DFT results

DFT-HSE06 predicts that Os2NBr8 (space group C2/m) has a calculated Eg^dir of 0.86 eV.

DFT-HSE06 predicts that copper germanate (CuGeO3) (space group P-1) has a calculated Eg^dir of 3.94 eV. Experiment gives CuGeO3 (dehydrated dioptase type, R-3) a band gap of 3.47 eV (powder, 300 K, UV-VIS reflectance).

DFT-HSE06 gives Bi3O4At (space group P4/mmm) a calculated Eg^dir of 1.85 eV, a bandgap calculated with spin–orbit coupling (SOC) of 0.63 eV and a calculated SOC-corrected minimum direct gap of 0.67 eV.

DFT-HSE06 predicts that Sr2ZnBi2 (space group Pbcm) has a calculated Eg^dir of 0.64 eV, a bandgap calculated with spin–orbit coupling (SOC) of 0.17 eV and a calculated SOC-corrected minimum direct gap of 0.17 eV.

DFT-HSE06 predicts that holmium aluminum garnet (Ho3Al5O12) (remark: 4f levels left out) has a calculated Eg^dir of 6.35 eV.

DFT-HSE06 predicts that Tl3Dy3PaS8 (space group R-3m) (remark: 4f levels left out) has a calculated Eg^dir of 2.00 eV.

DFT-HSE06 predicts that BaB2Se4 (space group Cc) has a calculated Eg^dir of 3.04 eV and a bandgap calculated with spin–orbit coupling (SOC) of 2.90 eV.

DFT-HSE06 predicts that double perovskite NaLa2OsO6 has a calculated Eg^dir of 2.58 eV.

DFT-HSE06 predicts that Li2VO(P2O7) (space group P2_1/c) has a calculated Eg^dir of 4.29 eV.

DFT-HSE06 gives Y6O5F8 (space group C222) a calculated Eg^dir of 6.70 eV and a bandgap calculated with spin–orbit coupling (SOC) of 6.68 eV.

DFT-HSE06 predicts that Na2MgCo3O8 (space group C2/m) has a calculated Eg^dir of 2.89 eV.

DFT-HSE06 predicts that IrBiP (space group P2_1/c) has a calculated Eg^dir of 0.63 eV, a bandgap calculated with spin–orbit coupling (SOC) of 0.44 eV and a calculated SOC-corrected minimum direct gap of 0.51 eV.

DFT-HSE06 gives YVO3 (space group Imma) a calculated Eg^dir of 2.71 eV. As measured, YVO3 (orthorhombic perovskite, G-type spin and C-type orbital order, Pnma) has a band gap of 1.5 eV (single crystal, 10 K, reflectivity with Kramers-Kronig analysis).

DFT-HSE06 gives Rb5AuP2 (space group P63/mmc) a calculated Eg^dir of 1.08 eV, a bandgap calculated with spin–orbit coupling (SOC) of 0.87 eV and a calculated SOC-corrected minimum direct gap of 1.01 eV.

DFT-HSE06 gives gamma-GaSe (space group R3m) a calculated Eg^dir of 1.85 eV and a bandgap calculated with spin–orbit coupling (SOC) of 1.83 eV. As measured, it has a band gap of 2.0 eV and a band gap of 2.1 eV (Photoluminescence).

DFT-r2SCAN gives Rb2ZnSn (space group Cmcm) a calculated Eg^dir of 0.78 eV and a bandgap calculated with spin–orbit coupling (SOC) of 0.66 eV.

DFT-HSE06 predicts that LaPuH2Cl4 (space group P-6m2) has a calculated Eg^dir of 3.44 eV.

DFT-HSE06 predicts that KCuPaSe3 (space group Cmcm) has a calculated Eg^dir of 2.11 eV.

DFT-HSE06 predicts that Ac2AgUS6 (space group R3) has a calculated Eg^dir of 2.35 eV.

DFT-HSE06 predicts that Fr2AgInF6 (space group Fm-3m) has a calculated Eg^dir of 4.11 eV, a bandgap calculated with spin–orbit coupling (SOC) of 4.05 eV and a calculated SOC-corrected minimum direct gap of 4.05 eV.

DFT-r2SCAN gives SrPrIO6 (space group P-31c) (remark: 4f levels left out) a calculated Eg^dir of 3.33 eV, a bandgap calculated with spin–orbit coupling (SOC) of 3.32 eV and a calculated SOC-corrected minimum direct gap of 3.32 eV.

DFT-HSE06 gives AgInZrTe3 (space group P2_1/m) a calculated Eg^dir of 0.33 eV, a bandgap calculated with spin–orbit coupling (SOC) of 0.20 eV and a calculated SOC-corrected minimum direct gap of 0.31 eV.

GW (G0W0@r²SCAN) gives rutile nickel fluoride (space group P4_2/mnm) a calculated Eg^dir of 6.60 eV, a bandgap calculated with spin–orbit coupling (SOC) of 6.50 eV, a quasi-particle pole strength at the valence band top of 0.73 and a Z_CBM of 0.71. Measurements on it find a band gap of 9.0 eV.

DFT-HSE06 predicts that CrSnSbO6 (space group P4_2nm) has a calculated Eg^dir of 3.75 eV and a bandgap calculated with spin–orbit coupling (SOC) of 3.58 eV.